Simulation summary

compound  symmetry  case  functional  remark  result  experiment
trigonal In$_{4}$N$_{2}$PSb  P3m1  -3% isotropic strain within the (0001) plane  r2SCAN meta-GGA  doubtful: the k-mesh, or the interpolation on it, may be too coarse  lattice constant c 13.61 angstrom; largest In–ligand distance in the first coordination shell 2.738 angstrom  -
tetragonal TiVGe  I4/mmm  +0.5% [100] uniaxial strain  r2SCAN meta-GGA  -  lattice constant c 13.91 angstrom; density 6.335 g/cc; ⟨d$_{NN}$⟩ 2.580 angstrom; shortest Ge–X distance (X in the first shell) 2.597 angstrom; largest Ge–ligand distance in the first coordination shell 2.633 angstrom; avg. transverse strain ε$_{T}$ -0.221 %  -
hexagonal Au$_{2}$SbTe  P$\bar{6}$m2  -  r2SCAN meta-GGA  doubtful: two programs disagree under PBEsol  lattice constant c 5.692 angstrom  -
WC-type RuB  -  +2% isotropic strain within the (10$\bar{1}$0) plane  r2SCAN meta-GGA  -  lattice constant c 2.902 angstrom; density 8.992 g/cc; ⟨d$_{NN}$⟩ 2.189 angstrom; shortest Ru–X distance (X in the first shell) 2.189 angstrom; largest Ru–ligand distance in the first coordination shell 2.208 angstrom; out-of-plane strain ε$_{⊥}$ for the (10$\bar{1}$0) orientation -1.222 %  unstrained RuB (WC type, P-6m2): a = 2.852, c = 2.855 Å
trigonal NbWSiC$_{3}$  P3m1  -0.8% isotropic strain within the (10$\bar{1}$0) plane  r2SCAN meta-GGA  -  lattice constant c 8.403 angstrom; density 7.683 g/cc; ⟨d$_{NN}$⟩ 1.969 angstrom; shortest Nb–X distance (X in the first shell) 2.048 angstrom; largest Nb–ligand distance in the first coordination shell 2.080 angstrom; out-of-plane strain ε$_{⊥}$ for the (10$\bar{1}$0) orientation 0.581 %  -
orthorhombic CuSnO$_{3}$  Pmma  -  r2SCAN+D3(BJ)  doubtful: two programs disagree under rVV10  lattice constant c 4.961 angstrom  -
tetragonal Ta$_{3}$In  P4/mmm  -1.2% isotropic strain within the (100) plane  r2SCAN meta-GGA  -  lattice constant c 6.282 angstrom; density 14.75 g/cc; ⟨d$_{NN}$⟩ 2.863 angstrom; shortest Ta–X distance (X in the first shell) 2.834 angstrom; largest Ta–ligand distance in the first coordination shell 3.477 angstrom; out-of-plane strain ε$_{⊥}$ for the (100) orientation 1.324 %  -
rhombohedral LaAuCuGa  R3m  -  r2SCAN meta-GGA  doubtful: two programs disagree under PBEsol  lattice constant c 15.17 angstrom  -
stannite Cu$_{2}$ZnSiTe$_{4}$  I$\bar{4}$2m  +2.4% isotropic strain within the (100) plane  r2SCAN meta-GGA  -  lattice constant c 12.19 angstrom; density 5.593 g/cc; ⟨d$_{NN}$⟩ 2.589 angstrom; shortest Te–X distance (X in the first shell) 2.575 angstrom; largest Te–ligand distance in the first coordination shell 2.689 angstrom; out-of-plane strain ε$_{⊥}$ for the (100) orientation -2.673 %  unstrained Cu2ZnSiTe4 (stannite, I-42m): density 5.77 g/cm³ (300 K, X-ray); unstrained Cu2ZnSiTe4 (tetragonal, I-42m): a = 5.98, c = 11.78 Å
stannite Cu$_{2}$CdSnSe$_{4}$  I$\bar{4}$2m  -2.4% isotropic strain within the (100) plane  r2SCAN meta-GGA  -  lattice constant c 11.20 angstrom; density 5.800 g/cc; ⟨d$_{NN}$⟩ 2.458 angstrom; shortest Se–X distance (X in the first shell) 2.407 angstrom; largest Se–ligand distance in the first coordination shell 2.650 angstrom; out-of-plane strain ε$_{⊥}$ for the (100) orientation 3.145 %  unstrained Cu2CdSnSe4 (stannite, I-42m): density 5.778 g/cm³ (300 K, X-ray); unstrained Cu2CdSnSe4 (tetragonal, I-42m): c = 11.39 Å
tetragonal Cu$_{2}$SiO$_{4}$  I$\bar{4}$2d  +1.6% isotropic strain within the (001) plane  r2SCAN meta-GGA  doubtful: two programs disagree under PBEsol  lattice constant c 6.131 angstrom  -
trigonal TaV$_{2}$SiC$_{4}$  P3m1  +1% isotropic strain within the (10$\bar{1}$0) plane  r2SCAN meta-GGA  -  lattice constant c 10.79 angstrom; density 6.263 g/cc; ⟨d$_{NN}$⟩ 1.949 angstrom; shortest C–X distance (X in the first shell) 1.910 angstrom; largest C–ligand distance in the first coordination shell 2.071 angstrom; out-of-plane strain ε$_{⊥}$ for the (10$\bar{1}$0) orientation -0.770 %  -
SrZnOTe  P63mc  -0.75% biaxial strain in the (10-10) plane  r2SCAN meta-GGA  -  lattice constant c 12.28 angstrom; density 5.302 g/cc; ⟨d$_{NN}$⟩ 2.225 angstrom; shortest Sr–X distance (X in the first shell) 2.476 angstrom; largest Sr–ligand distance in the first coordination shell 2.485 angstrom; out-of-plane strain ε$_{⊥}$ for the (10$\bar{1}$0) orientation 0.532 %  -
rhombohedral YCrF$_{6}$  R$\bar{3}$  -4.5% isotropic strain within the (0001) plane  HSE06 hybrid DFT  doubtful: two programs disagree under PBEsol  lattice constant c 14.35 angstrom; out-of-plane strain ε$_{⊥}$ for the (0001) orientation 1.652 %  -
hexagonal VSi$_{2}$  -  +2.4% [11$\bar{2}$0] uniaxial strain  r2SCAN meta-GGA  -  lattice constant c 6.301 angstrom; density 4.661 g/cc; ⟨d$_{NN}$⟩ 2.471 angstrom; shortest Si–X distance (X in the first shell) 2.458 angstrom; largest Si–ligand distance in the first coordination shell 2.702 angstrom; avg. transverse strain ε$_{T}$ -0.283 %  unstrained VSi2 (C40, P6222): a = 4.56, c = 6.36 Å; unstrained VSi2 (hexagonal, P6222): density 4.7 g/cm³
tetragonal CsZnAs  P4/nmm  -  r2SCAN meta-GGA  doubtful: two programs disagree under PBEsol  lattice constant c 8.876 angstrom  -
Sc2HfTaO  P4/mmm  -  r2SCAN meta-GGA  doubtful  lattice constant c 4.533 angstrom  -
ScInAl2N4  P-4m2  +1.2% biaxial strain in the (100) plane  r2SCAN meta-GGA  -  lattice constant c 9.473 angstrom; density 4.373 g/cc; ⟨d$_{NN}$⟩ 1.981 angstrom; shortest N–X distance (X in the first shell) 1.920 angstrom; largest N–ligand distance in the first coordination shell 2.156 angstrom; out-of-plane strain ε$_{⊥}$ for the (100) orientation -0.739 %  -
monoclinic CaMgIn$_{4}$O$_{8}$  Pm  -  r2SCAN meta-GGA  doubtful: two programs disagree under PBEsol  lattice constant c 7.132 angstrom; average distance from Ca to its 5 nearest neighbors 2.350 angstrom  -
trigonal CsZnBiF$_{6}$  P312  -  r2SCAN meta-GGA  doubtful: two programs disagree under PBEsol  lattice constant c 6.356 angstrom  -
rhombohedral CsOsF$_{6}$  R$\bar{3}$  +3% [1$\bar{1}$00] uniaxial strain  HSE06 hybrid DFT  -  lattice constant c 8.238 angstrom; density 4.528 g/cc; ⟨d$_{NN}$⟩ 2.044 angstrom  unstrained CsOsF6 (R-3): c = 8.12 Å (powder XRD)
tetragonal Ru$_{3}$RhSn$_{8}$  P422  +1% isotropic strain within the (100) plane  DFT (PBEsol)  -  lattice constant c 5.750 angstrom; density 9.616 g/cc; ⟨d$_{NN}$⟩ 2.778 angstrom; shortest Sn–X distance (X in the first shell) 2.769 angstrom; largest Sn–ligand distance in the first coordination shell 3.583 angstrom; out-of-plane strain ε$_{⊥}$ for the (100) orientation -0.710 %  -
tetragonal AgZnAsO$_{4}$  I$\bar{4}$  -  HSE06 hybrid DFT  doubtful: two programs disagree under PBEsol  lattice constant c 8.369 angstrom  -
h-BN  -  +1% [11$\bar{2}$0] uniaxial strain  r2SCAN+rVV10  -  lattice constant c 6.461 angstrom; density 2.334 g/cc; ⟨d$_{NN}$⟩ 1.445 angstrom; shortest N–X distance (X in the first shell) 1.445 angstrom; largest N–ligand distance in the first coordination shell 1.453 angstrom; avg. transverse strain ε$_{T}$ -0.106 %  unstrained BN (hexagonal (h-BN), P63/mmc): a = 2.504, c = 6.666 Å, density 2.18 g/cm³
Mg2SnSiN4  I-42m  -1.5% uniaxial strain along [100]  r2SCAN meta-GGA  -  lattice constant c 9.515 angstrom; density 4.341 g/cc; ⟨d$_{NN}$⟩ 1.879 angstrom; shortest Sn–X distance (X in the first shell) 2.084 angstrom; largest Sn–ligand distance in the first coordination shell 2.084 angstrom; avg. transverse strain ε$_{T}$ 0.588 %  -
alpha-PbO  -  +0.8% [100] uniaxial strain  r2SCAN+rVV10  -  lattice constant c 5.011 angstrom; density 9.346 g/cc; ⟨d$_{NN}$⟩ 2.310 angstrom; shortest O–X distance (X in the first shell) 2.310 angstrom; largest O–ligand distance in the first coordination shell 2.320 angstrom; avg. transverse strain ε$_{T}$ -0.406 %  unstrained PbO (P4/nmm): a = 3.974, c = 5.022 Å (295 K, diffraction); unstrained PbO (α, P4/nmm): density 9.13 g/cm³
AgInTe2  I-42d  -1.6% biaxial strain in the (100) plane  HSE06 hybrid DFT  -  lattice constant c 12.62 angstrom; density 5.868 g/cc; ⟨d$_{NN}$⟩ 2.801 angstrom; shortest In–X distance (X in the first shell) 2.802 angstrom; largest In–ligand distance in the first coordination shell 2.804 angstrom; out-of-plane strain ε$_{⊥}$ for the (100) orientation 2.062 %  unstrained AgInTe2 (chalcopyrite, I-42d): a = 6.42, c = 12.59 Å (298 K), density 6.12 g/cm³ (X-ray)
monoclinic ZnN$_{2}$F$_{2}$  C2/m  pressure: 2 GPa  rVV10  doubtful  lattice constant c 7.417 angstrom  -
rhombohedral Al$_{5}$AsSb$_{4}$  R3m  -  r2SCAN meta-GGA  doubtful: two programs disagree under PBEsol  lattice constant c 52.69 angstrom  -
rhombohedral InCu$_{3}$O$_{2}$  R$\bar{3}$m  pressure: 5 GPa  DFT (PBEsol)  doubtful  lattice constant c 9.661 angstrom; shortest O–X distance (X in the first shell) 1.826 angstrom; largest O–ligand distance in the first coordination shell 1.826 angstrom  -
tetragonal MgZnGeS$_{4}$  I$\bar{4}$  -1.2% [110] uniaxial strain  r2SCAN meta-GGA  -  lattice constant c 10.51 angstrom; density 3.181 g/cc; ⟨d$_{NN}$⟩ 2.275 angstrom; shortest Zn–X distance (X in the first shell) 2.335 angstrom; largest Zn–ligand distance in the first coordination shell 2.336 angstrom; avg. transverse strain ε$_{T}$ 0.315 %  -
tetragonal Sc$_{2}$RuPt  P4/mmm  +3% isotropic strain within the (100) plane  DFT (PBEsol)  -  lattice constant c 6.487 angstrom; density 9.352 g/cc; ⟨d$_{NN}$⟩ 2.796 angstrom; shortest Sc–X distance (X in the first shell) 2.778 angstrom; largest Sc–ligand distance in the first coordination shell 3.372 angstrom; out-of-plane strain ε$_{⊥}$ for the (100) orientation -1.899 %  -